{"compound": "(11-20) Al₂PAs surface", "space_group": "P3m1", "system": "3.9-Å-thick slab", "method": "PBE", "EA [eV]": 3.79}
{"compound": "CaCu5-type Cu₅Y", "space_group": "P6/mmm", "system": "point defect v_Y (q = 0), simulation box of 36 atoms", "method": "PBEsol", "density of states N(E) averaged over approximately E_F ± 0.4 eV [states/eV per atom]": 0.489}
{"compound": "(100) TaTiGe₂Si₂ surface", "space_group": "C2", "system": "6.4-Å-thick slab", "method": "PBEsol", "WF [eV]": 4.37}
{"compound": "(11-20) GaInSb₂ surface", "space_group": "P3m1", "system": "4.5-Å-thick slab", "method": "PBE", "surface energy [J m-2]": 0.28}
{"compound": "CuPt-ordered In₂PAs", "system": "point defect Pb_In (next to 1 As and 3 P), site fraction 1/14", "method": "LDA", "calculated E_LUMO − E_HOMO [eV]": 0.000}
{"compound": "(100) tetragonal zirconium oxysulfide surface", "system": "5.4-Å-thick slab", "method": "rSCAN", "remark": "doubtful: it includes the strain energy of another functional's geometry", "surface energy [J m-2]": 1.10}
{"compound": "(001) rutile-type silica surface", "system": "5.4-Å-thick slab", "method": "PBEsol", "ionization potential [eV]": 7.98, "experiment": "SiO2 (amorphous): ionisation energy 9.4 eV"}
{"compound": "Sn₃SiO₈", "space_group": "Cmmm", "system": "point defect Cl_O (next to 1 Si and 2 Sn), site fraction 1/16", "method": "revPBE+D3(BJ)", "remark": "doubtful: it includes the strain energy of another functional's geometry", "substitution energy [eV]": 3.79}
{"compound": "Ge₂TeSe", "space_group": "Pmc2₁", "system": "2D form, 3-layer stack", "method": "vdW-DF-cx", "calculated E_g [eV]": 0.46}
{"compound": "HfWS₂Te₂", "space_group": "P-6m2", "system": "point defect As_Te, site fraction 1/8", "method": "PET-MAD-S 1.6 (machine-learned potential)", "remark": "doubtful: it includes the strain energy of another functional's geometry", "substitution energy [eV]": 0.47}
{"compound": "(010) MoW₂ surface", "space_group": "Fmmm", "system": "11.1-Å-thick slab", "method": "PBE", "WF [eV]": 4.65}
{"compound": "MgCdTe2", "space_group": "P3m1", "system": "Bi substituting for Mg, 1 in 9", "method": "PBEsol", "remark": "doubtful", "total magnetization of the cell [Bohr magnetons]": 0.494, "largest on-site spin moment [Bohr magnetons]": 0.109}
{"compound": "Sc4AlN5", "space_group": "C2/m", "system": "(100) surface, 18.2 Å film", "method": "PBE", "WF [eV]": 3.21}
{"compound": "L12 TiCo3", "space_group": "Pm-3m", "system": "(111) surface, 4.1 Å film", "method": "PBEsol", "net magnetic moment μ [μB per atom]": 0.72}
{"compound": "MoNi3", "space_group": "Pmmn", "system": "(100) surface, 6.4 Å film", "method": "PW91", "density of states N(E) averaged over approximately E_F ± 0.2 eV [states/eV per atom]": 1.050}
{"compound": "Mg₆P₂SbAs", "space_group": "C2/m", "method": "PET-OMAD-S (machine-learned potential)", "K_0 [GPa]": 50}
{"compound": "PdNi", "space_group": "P-6m2", "system": "(11-20) surface, 6.6 Å film", "method": "r²SCAN", "density of states N(E) averaged over approximately E_F ± 0.2 eV [states/eV per atom]": 0.773, "spin polarisation in the vicinity of the Fermi level [%]": -56.47, "largest on-site spin moment [Bohr magnetons]": 1.001}
{"compound": "BaZnPF", "space_group": "P4/nmm", "system": "neutral P-on-Zn antisite, 32-atom cell", "method": "PBE", "calculated E_LUMO − E_HOMO [eV]": 0.000}
{"compound": "(100) rutile-type chromium dioxide surface", "system": "8.8-Å-thick slab", "method": "PBEsol", "density of states N(E) averaged over approximately E_F ± 0.2 eV [states/eV per atom]": 0.373, "spin polarisation in the vicinity of the Fermi level [%]": 99.88, "largest on-site spin moment [Bohr magnetons]": 2.212}
{"compound": "Al₂GaIn₃P₆", "space_group": "P3m1", "method": "HSEsol", "calculated widest gap in the density of states around E_F [eV]": 1.626, "calculated E_LUMO − E_HOMO [eV]": 1.626}
{"compound": "(110) gallium antimonide surface", "system": "10.8-Å-thick slab", "method": "PBEsol+D3(BJ)", "calculated E_g^dir [eV]": 0.794, "experiment": "bulk GaSb (zinc blende, F-43m): band gap 0.72 eV (300 K, optical absorption)"}
{"compound": "gray tin (tin)", "system": "(111) surface plane, H-passivated thin film, t = 11.5 Å", "method": "PBEsol+D3(BJ)", "remark": "doubtful: it includes the strain energy of another functional's geometry", "γ (relative to bulk and molecular H₂) [J m-2]": 0.513}
{"compound": "In₄Te₂SeS", "system": "2D form", "method": "PBEsol", "remark": "doubtful: it includes the strain energy of another functional's geometry", "mixing enthalpy ΔH_mix with respect to In₄Se₃S and In₄Te₃S in the same 2D structure [meV per atom]": 0.068}
{"compound": "indium antimonide", "space_group": "P3m1", "method": "PBE", "lattice constant a [Å]": 4.681, "unit-cell parameter c [Å]": 7.700}